Compound	Space group	Method	Cell volume per atom [Å3/atom]	measured
Li2ZnF4	Imma	HSEsol	10.2	-
O7Sr3Zr2	I4/mmm, no. 139	r2SCAN	14.9	-
Fe4Ir	I4/m, no. 87	r2SCAN	12.4	-
IrO4Sc	P2_1/c, no. 14	r2SCAN	11.2	-
BaPb6Sn2	P4/mmm, no. 123	r2SCAN	33.2	-
thoreaulite (O6SnTa2)	-	HSE06	13.0	O6SnTa2 (Cc): volume 12.85 Å³/atom (diffraction)
AsPSnZn	I2_12_12_1, no. 24	r²SCAN+rVV10	23.6	-
Rh7Si6Zr4	Im-3m, no. 229	r2SCAN	15.3	-
Hf2Pd	I4/mcm, no. 140	r2SCAN	19.5	Hf2Pd (I4/mmm): volume 19.48 Å³/atom (diffraction)
In4O9Sc2	P-3c1, no. 165	r2SCAN	12.4	-
SrNi5P2	Immm	r2SCAN	13.6	-
cubic Nb3Sn	-	r2SCAN	18.6	volume 18.64 Å³/atom (diffraction)
monoclinic Al2O4Sr	-	HSE06	13.8	volume 13.71 Å³/atom (diffraction)
Hf3N4Sr	P6_3/mmc, no. 194	r2SCAN	12.8	-
Ag2GeHgS3Te	P1, no. 1	r²SCANh	25.1	-
FeTi2O2(PO4)2	P21/c	r²SCAN+U	11.7	-
La3LiO9Ti2	P2_1/c, no. 14	r²SCANh	12.1	-
SrAl2H2	P-3m1	r2SCAN	16.9	volume 16.75 Å³/atom (diffraction)
Bi3Ho10In3	P-62m, no. 189	r²SCAN+rVV10	28.0	-
Rh2Sr3	R-3, no. 148	r2SCAN	29.4	-
Cu2Se3Tl	C2/m, no. 12	HSE06	24.0	-
C2Hf3O	C2/m, no. 12	PBEsol	12.1	-
Lu4Zr3O12	P-1	r²SCAN+rVV10	12.7	-
O12ReSc6	R-3, no. 148	r²SCANh	11.2	-
CuInLa2S5	Pnma, no. 62	HSE06	21.5	-
chalcopyrite As2BeSn	I-42d, no. 122	r²SCAN+rVV10	22.0	-
RuSc3Si3	Pnma, no. 62	r2SCAN	17.1	-
Cu2In3	P-3m1, no. 164	PBEsol	18.9	-
AlFe2Nd	Pmma, no. 51	r²SCAN+rVV10	18.1	-
BaPtSi	P2_13, no. 198	r2SCAN	24.8	-
CuO8RhS2	C2/m, no. 12	HSE06	13.2	-
NiV	P4/mmm, no. 123	r2SCAN	11.6	-